Crystal & Symmetry & System & experimental value & Theory & Remark & Result \\
\hline
Mg4TeSe3 & R3m & under -3% of biaxial strain in the (0001) plane (on the ordered crystal's own axes) & - & PBEsol+D3(BJ) & - & computed widest gap near the Fermi level 1.327 eV; computed gap between filled and empty levels 1.327 eV \\
ordered Ge0.75Si0.25 & P3m1 & neutral antisite silicon on the germanium sublattice (Si_Ge) (site 6 of 6), 32-atom cell & - & mBJ & - & computed widest gap near the Fermi level 0.927 eV; computed gap between filled and empty levels 0.927 eV \\
Zn2SSe & P-4m2 & Al substituting for Zn, under +0.5% of biaxial strain in the (001) plane, 12.5% Al & - & DFT-PBE & - & computed widest gap near the Fermi level 1.351 eV; computed gap between filled and empty levels 0.000 eV \\
ZrSSe & P3m1 & - & ZrSSe (P-3m1): band gap 1.46 eV (single crystal, n-type, approximate) & HSE06@PBE & - & computed widest gap near the Fermi level 1.504 eV; computed gap between filled and empty levels 1.504 eV \\
Al4SnO8 & C2/m & neutral oxygen-site vacancy (V_O) (next to 4 Al), 39-atom cell & - & PBE0@PBE & - & computed widest gap near the Fermi level 3.823 eV; computed gap between filled and empty levels 3.823 eV \\
GaB2As3 & Cm & neutral antisite arsenic on the gallium sublattice (As_Ga), 30-atom cell & - & HSE06@PBE & - & computed widest gap near the Fermi level 0.464 eV; computed gap between filled and empty levels 0.464 eV \\
AlN & - & atomically thin sheet & - & HSE06+D3(BJ) & - & computed widest gap near the Fermi level 4.049 eV; computed gap between filled and empty levels 4.049 eV \\
AlSb & P3m1 & Ti substituting for Al, 1 in 18 & undoped AlSb (zincblende, F-43m): band gap 1.62 eV & HSEsol & doubtful & computed widest gap near the Fermi level 1.557 eV \\
ordered Mg0.5Zn0.5O & P4/mmm & neutral antisite magnesium on the zinc sublattice (Mg_Zn), under -0.75% of biaxial strain in the (001) plane, 32-atom cell & Mg0.5Zn0.5O (alloy): band gap 4.5 eV (film) & HSEsol & - & computed widest gap near the Fermi level 3.658 eV; computed gap between filled and empty levels 3.658 eV \\
ordered Cd0.6Zn0.4S & Cm & neutral zinc-site vacancy (V_Zn) (site 2 of 2), 30-atom cell & - & r2SCAN+D4 & doubtful: the moment doesn't fit the electron count, so bands are partly filled on this k-mesh & computed widest gap near the Fermi level 1.767 eV; computed gap between filled and empty levels 0.000 eV \\
TlI & Fm-3m & Te substituting for I, 1 in 16 & undoped TlI (Cmcm): band gap 2.8 eV & DFT-PBE & - & computed widest gap near the Fermi level 1.828 eV; computed gap between filled and empty levels 0.000 eV \\
ordered GaTe0.5Se0.5 & - & atomically thin sheet & - & HSE06@PBE & - & computed widest gap near the Fermi level 2.135 eV; computed gap between filled and empty levels 2.135 eV \\
AlInGa4As6 & Cm & tin on the arsenic site (Sn_As) (site 3 of 4), 1 in 18 & - & DFT-r2SCAN & - & computed widest gap near the Fermi level 0.559 eV; computed gap between filled and empty levels 0.000 eV \\
ordered Ga0.75Al0.25N & P-43m & - & Ga0.75Al0.25N (alloy, amorphous): optical gap 4.1 eV (film, from transmission cutoff near 300 nm, UV-visible transmission) & HSE06@PBE & - & computed widest gap near the Fermi level 3.388 eV; computed gap between filled and empty levels 3.388 eV \\
ordered Ge0.25Si0.75 & P3m1 & neutral antisite germanium on the silicon sublattice (Ge_Si) (next to 1 Ge and 3 Si), under -1.5% of biaxial strain in the (0001) plane, 36-atom cell & - & AM05 & - & computed widest gap near the Fermi level 0.335 eV; computed gap between filled and empty levels 0.335 eV \\
MgGaAlO4 & Imma & - & - & DFT-PBEsol & - & computed widest gap near the Fermi level 3.916 eV; computed gap between filled and empty levels 3.916 eV \\
LaAuO2 & R-3m & nickel on the gold site (Ni_Au), 25% Ni & - & DFT-HSE06 & doubtful & computed widest gap near the Fermi level 1.392 eV \\
HfSTe & - & vanadium on the hafnium site in a sheet, under +2% of biaxial strain in its plane, 14.3% V & - & DFT-PBE & doubtful: the moment doesn't fit the electron count, so bands are partly filled on this k-mesh & computed widest gap near the Fermi level 0.373 eV; computed gap between filled and empty levels 0.000 eV \\
In3GaP3As & Cm & - & - & DFT-PBEsol & - & computed widest gap near the Fermi level 0.436 eV; computed gap between filled and empty levels 0.436 eV \\
SiH & P-3m1 & Sb substituting for Si, 1 in 18 & - & DFT-HSE06 & - & computed widest gap near the Fermi level 1.755 eV; net spin moment of the cell 1 μB; largest spin moment on one atom 0.070 μB \\
La5YO9 & Cm & neutral lanthanum-site vacancy (V_La) (site 1 of 5), 45-atom cell & - & PBE0 & - & computed widest gap near the Fermi level 3.883 eV; computed gap between filled and empty levels 1.596 eV; net spin moment of the cell 3 μB; largest spin moment on one atom 0.697 μB \\
ordered Zr0.25Ti0.75O2 & Cm & - & - & DFT-HSE06 & - & computed widest gap near the Fermi level 3.746 eV; computed gap between filled and empty levels 3.746 eV \\
α-quartz GeO2 & - & aluminum on the germanium site (Al_Ge), 16.7% Al & undoped GeO2 (hexagonal, quartz type, P3121): band gap 6.6 eV & HSEsol & - & computed widest gap near the Fermi level 3.816 eV; computed gap between filled and empty levels 0.711 eV; net spin moment of the cell 1 μB; largest spin moment on one atom 0.355 μB \\
ordered Sn0.2Si0.3Ge0.5 & Imm2 & - & - & DFT-r2SCAN & - & computed widest gap near the Fermi level 0.274 eV; computed gap between filled and empty levels 0.274 eV \\
Mo2SeTe3 & Pmm2 & Sb substituting for Te (site 1 of 3), 1 in 12 & - & rev-vdW-DF2 & - & computed widest gap near the Fermi level 0.349 eV; computed gap between filled and empty levels 0.000 eV \\
ordered W0.5Mo0.5S2 & R3m & antimony on the sulfur site (Sb_S) (site 4 of 4), 1 in 16 & W0.5Mo0.5S2 (R3m): optical gap 1.87 eV (nanostructure, 1 layer, 295 K, reflectance contrast) & vdW-DF-cx & doubtful: the moment doesn't fit the electron count, so bands are partly filled on this k-mesh & computed widest gap near the Fermi level 0.861 eV; computed gap between filled and empty levels 0.000 eV \\
ordered CdSe0.5Te0.5 & R3m & - & - & rSCAN & - & computed widest gap near the Fermi level 0.674 eV; computed gap between filled and empty levels 0.674 eV \\
RbNa2BO3 & Pmmn & germanium on the boron site (Ge_B), 1 in 4 & - & RPBE & - & computed widest gap near the Fermi level 2.015 eV; computed gap between filled and empty levels 0.808 eV \\
ordered Ga0.5Al0.5N & P3m1 & zinc on the aluminum site (Zn_Al) (site 2 of 3), 16.7% Zn & - & DFT-PBEsol & doubtful: the cell isn't fully relaxed & computed widest gap near the Fermi level 1.490 eV; computed gap between filled and empty levels 0.000 eV \\
Ge3N4 & I-43d & S substituting for N, 1 in 16 & - & DFT-PBE & - & computed widest gap near the Fermi level 1.213 eV; computed gap between filled and empty levels 0.000 eV \\
TlGaSeTe & P-6m2 & - & - & revPBE+D3(BJ) & - & computed widest gap near the Fermi level 0.416 eV; computed gap between filled and empty levels 0.000 eV \\
In5AlSb6 & Pmm2 & neutral antisite aluminum on the indium sublattice (Al_In) (site 2 of 3), 24-atom cell & - & PBE0 & doubtful: the step to a band edge, which was taken from another method's bands, may not hold here & computed widest gap near the Fermi level 1.412 eV; computed gap between filled and empty levels 1.412 eV \\